Compound & Symmetry & experiment & Theory & Volume [Å³ per atom] \\
\hline
GaS & Pnnm, no. 58 & GaS (P63/mmc): volume 21.57 Å³/atom (diffraction) & PBEsol & 22.0 \\